First-principles data

r2SCAN predicts that the orthorhombic Ni3Sn(100) surface (space group Pmmn) (d_slab = 6.3 Å) has a work function of 4.81 eV.
r2SCAN gives the cubic Ta4InTe4Se4(001) surface (space group F-43m) (d_slab = 11.0 Å) a surface energy of 0.20 J/m².
r2SCAN gives the double perovskite Ba2YNbO6(110) surface (d_slab = 11.9 Å) a calculated smallest direct gap of 2.969 eV. In the lab, bulk Ba2YNbO6 (Fm-3m) shows a band gap of 3.8 eV (powder, diffuse reflectance).
PBE gives nitrogen replacing oxygen (next to 1 Hf and 1 Zr) in tetragonal ordered BaHf0.5Zr0.5O3 (space group P4/mmm) (x_N = 8.33%) a net spin moment of the cell of 1 μB and a largest spin moment on one atom of 0.773 μB.
EAM (force field) gives orthorhombic Co6Fe4NiPt (space group Fmm2) a volume of 11.4 Å³ per atom.
PBE predicts that the (11-20) surface of delta-AuSn (space group P63/mmc) (8.6 Å film) (remark: doubtful: it includes the strain energy of another functional's geometry) has a surface energy of 0.55 J/m².
MACE-MPA-0 (machine-learned potential) predicts that InAlO3 (space group C2/m) has a shear modulus (Hill average) of 64.92 GPa, a Young's modulus (Hill average) of 168.9 GPa, a highest zone-centre vibration of the computed cell of 751.9 cm⁻¹, a Poisson's ratio (Hill average) of 0.301, a longitudinal speed of sound in a polycrystal of 6.639 km/s and a transverse speed of sound in a polycrystal of 3.542 km/s.
LDA predicts that the orthorhombic NbMo5(010) surface (space group Cmmm) (d_slab = 13.3 Å) has a density of states within about 0.2 eV of the Fermi level of 0.708 states/eV per atom.
r2SCAN gives a neutral selenium vacancy (3-fold site) in lacunar spinel GaTa4Se8 (supercell size: 26 atoms, reference: pure elements) (remark: doubtful: it includes the strain energy of another functional's geometry) a defect formation energy of 3.13 eV.
PBE gives the tetragonal HfNbO4(001) surface (space group I41/a) (d_slab = 7.8 Å) a work function of 3.63 eV.
PBEsol predicts that tetragonal SnPbSe2 (space group P4/mmm) has a bulk modulus of 56 GPa.
PBEsol predicts that Bi substituting for Sn in V6SnSb (space group Pm-3) (1 in 4) (remark: doubtful) has a density of states within about 0.4 eV of the Fermi level of 0.913 states/eV per atom.